Simulation summary

| compound | symmetry | measured | theory | average volume per atom [Å3/atom] |
|---|---|---|---|---|
| Mo<sub>2</sub>VNbB<sub>4</sub> | Amm2 | - | r2SCAN meta-GGA | 10 |
| PuRhCa<sub>2</sub>O<sub>6</sub> | P2<sub>1</sub>/c | - | r2SCAN+U | 13 |
| AgCu<sub>7</sub> | P-1 | - | r2SCAN meta-GGA | 12 |
| C<sub>7</sub>H<sub>4</sub>OCl<sub>2</sub> | P2<sub>1</sub> | volume = 12.56 Å³/atom (120 K, diffraction) | r2SCAN+rVV10 | 12 |
| ZnAu<sub>6</sub>Mg<sub>2</sub> | P4<sub>2</sub>/mnm | - | r2SCAN meta-GGA | 17 |
| Ag<sub>5</sub>Ni<sub>2</sub>Y<sub>4</sub> | P2/m | - | r2SCAN meta-GGA | 21 |
| GaCe<sub>3</sub>Br<sub>3</sub> | Pm-3m | volume = 30.92 Å³/atom (293 K, diffraction) | r2SCAN+rVV10 | 32 |
| Ti<sub>3</sub>LiO<sub>6</sub> | Cm | - | r2SCAN+U | 10 |
| Mn<sub>2</sub>MgSb<sub>4</sub>O<sub>12</sub> | P1 | - | r2SCAN+U | 13 |
| PdNiTe<sub>2</sub> | P-1 | - | r2SCAN meta-GGA | 22 |
| Na₂PuBr₂Cl₄ | No. 12 | - | r2SCAN+rVV10 | 29 |
| Bi<sub>2</sub>NdNa<sub>3</sub>S<sub>6</sub> | C2/m | - | r2SCAN meta-GGA | 24 |
| C<sub>12</sub>H<sub>20</sub>N<sub>14</sub>Ni | P-1 | volume = 8.87 Å³/atom (173 K, diffraction) | r2SCAN+rVV10 | 8 |
| Pd<sub>2</sub>MoSi<sub>3</sub> | Pmc2<sub>1</sub> | - | r2SCAN meta-GGA | 15 |
| cubic KSbO<sub>3</sub> | - | volume = 14.75 Å³/atom (diffraction) | r2SCAN meta-GGA | 15 |
| Nb<sub>2</sub>Ti<sub>3</sub>Ge<sub>3</sub> | P6<sub>3</sub>/mcm | - | r2SCAN meta-GGA | 17 |
| C14H26Cl8Cu2N4O2 | P-1 | - | r2SCAN+rVV10 | 11 |
| Pd<sub>2</sub>NiCo | P4/mmm | - | r2SCAN meta-GGA | 13 |
| AlNi<sub>3</sub>Sc<sub>3</sub> | Cmcm | - | r2SCAN meta-GGA | 16 |
| C7H8FNO2S | P21/c | - | r2SCAN+rVV10 | 10 |
| CuMnBr6 | C2/m | - | r2SCAN+U+rVV10 | 27 |
| Pt<sub>3</sub>RhFe<sub>2</sub> | Cmmm | - | r2SCAN meta-GGA | 14 |
| CeCaRbBr<sub>6</sub> | P-31c | - | r2SCAN+U | 41 |
| RuMn<sub>3</sub>Zr<sub>2</sub> | Cmcm | - | r2SCAN meta-GGA | 16 |